Computed values

ZnSnO2, sheet; DFT (LDA); VBM depth below vacuum 5.4 eV
TaTe2 [R-3m], -1.5% uniaxial strain along [11-20]; PBE+D3(BJ); lowest optical phonon frequency at Γ (imaginary shown as negative) 110.3 cm^-1
trigonal copper magnesium tin sulfide [P-3m1], 4 GPa; AM05; average DOS within approximately ±0.2 eV of the Fermi level 0.461 states/eV per atom
orthorhombic HfNb<sub>3</sub>O<sub>8</sub> [Pmmm]; SevenNet-l3i5 (machine-learned potential); lowest optical phonon frequency at Γ (imaginary shown as negative) 44.00 cm^-1
tetragonal CuBiN<sub>2</sub> [I-42d]; PET-MAD-S 1.6 (machine-learned potential); bulk modulus B<sub>0</sub> 122 GPa
tetragonal niobium(V) oxide [I4/mmm]; HSE06@PBE; computed energy gap 2.9 eV; vs measured: Nb2O5 (phase not stated): band gap 3.4 eV (n-type)
ZnCdFe4O8 [F-43m]; MACE-MPA-0 (machine-learned potential) (remark: not the ground state); lowest optical phonon frequency at Γ (imaginary shown as negative) 124.2 cm^-1
Pb2ZrNbO6 [P4/mmm]; AM05; average DOS within approximately ±0.2 eV of the Fermi level 0.408 states/eV per atom
trigonal ordered HfS<sub>0.5</sub>Se<sub>1.5</sub> [P-3m1], ordering with P-3m1 symmetry, 25% of pairs unlike; DFT (LDA) (remark: doubtful: it includes the strain energy of another functional's geometry); E<sub>f</sub> -1.5 eV atom⁻¹
EuGe2-type calcium disilicide, (11-20) in-plane biaxial strain of -0.75%; DFT (PBEsol); out-of-plane strain normal to (11-20) 0.434 %
monoclinic InGaAlN<sub>3</sub> [Cc]; DFT (PBEsol); cell parameter a 9.824 Å; b 5.658 Å; lattice parameter c 5.273 Å; volumetric mass density 5.747 g/cm^3; average distance from each atom to its closest neighbor 1.944 Å; lattice angle β of the conventional cell 90.09 deg
orthorhombic ordered Ba<sub>0.5</sub>Sr<sub>0.5</sub>ZrO<sub>3</sub> [Imm2]; DFT (LDA) (remark: doubtful); orientationally averaged effective hole mass (harmonic average) 2.381 mₑ
trigonal ordered Ge<sub>0.25</sub>Si<sub>0.75</sub>C [P3m1]; DFT (PBE); bulk modulus B<sub>0</sub> 203 GPa
alpha′-NaV<sub>2</sub>O<sub>5</sub>, 3 GPa; DFT (PBEsol); computed energy gap 0.0 eV; vs measured: NaV2O5 (Pmmn) at ambient pressure: optical gap 0.9 eV (single crystal, 300 K, ellipsometry)
alpha-platinum dioxide [P-3m1], +3.6% (0001) biaxial strain, out-of-plane dimension fixed; GW (G0W0@PBE); computed energy gap 2.1 eV; vs measured: PtO2 (P-3m1): band gap 1.8 eV (nanostructure, quoted from Jin et al.)
trigonal ordered Cd<sub>0.5</sub>Hg<sub>0.5</sub>S [P3m1]; B3LYP; computed energy gap 1.4 eV
monoclinic ordered W<sub>0.5</sub>Mo<sub>0.5</sub>O<sub>3</sub> [P2<sub>1</sub>/m], [001] axis strained uniaxially by -3%; DFT (PBE); computed energy gap 1.1 eV
rhombohedral ordered Mg<sub>0.6</sub>Zn<sub>0.4</sub>O [R-3m], (0001) in-plane biaxial strain of -4.5%; DFT (LDA); orientationally averaged effective hole mass (harmonic average) 1.110 mₑ
face-centered cubic cadmium; PBEsol+SOC; average DOS within approximately ±0.2 eV of the Fermi level 0.377 states/eV per atom; C<sub>11</sub> 84.19 GPa; C<sub>12</sub> 46.08 GPa; C<sub>44</sub> -2.14 GPa
cubic NbWCo<sub>4</sub> [F-43m], [110] axis strained uniaxially by -2.25%; DFT (PBEsol); net magnetic moment μ 0.1 Bohr magnetons per atom
ZnF2 [Fm-3m]; DFT (PBE); atomic volume 11 Å^3/atom; vs measured: ZnF2 (P42/mnm): volume 11.56 Å³/atom (diffraction)
TaTi2VSi4 [Pmm2], at 16 GPa; DFT (PBEsol); average DOS within approximately ±0.2 eV of the Fermi level 0.554 states/eV per atom
monoclinic HgZnGaP<sub>2</sub> [P2/m]; DFT (PBE); atomic volume 19 Å^3/atom
cubic BaMgFeH<sub>6</sub> [F-43m]; DFT (PBE) (remark: doubtful); orientationally averaged effective hole mass (harmonic average) 7.779 mₑ
NiSBr, sheet, +6% uniaxial strain along the shortest lattice vector, other dimensions fixed; revPBE; WF 5.4 eV
Er2Cr3Pd2 [Cmcm]; DFT (PBE); cell parameter a 4.289 Å; b 17.82 Å; lattice parameter c 6.817 Å
MnFePtNi [Pmmm], -1.5% uniaxial strain along [100]; PET-OMat-S (machine-learned potential); atomic volume 13 Å^3/atom
wurtzite GaN [P63mc]; SCAN; computed energy gap 2.2 eV; vs measured: band gap 3.34 eV
tetragonal MnCo<sub>7</sub> [P4/mmm], (001) in-plane biaxial strain of -2.4%; DFT (PBEsol); atomic volume 10 Å^3/atom
tetragonal ordered Ge<sub>0.75</sub>Sn<sub>0.25</sub> [P-4m2], (100) in-plane biaxial strain of +1%; DFT (PBEsol); average DOS within approximately ±0.2 eV of the Fermi level 0.079 states/eV per atom
SnPt3SSe7 [Pm]; DFT (PBE); computed energy gap 0.0 eV
monoclinic WNb<sub>3</sub> [P2/m]; PET-OMat-S (machine-learned potential) (remark: without LO-TO splitting); highest Γ-point phonon frequency 223 cm^-1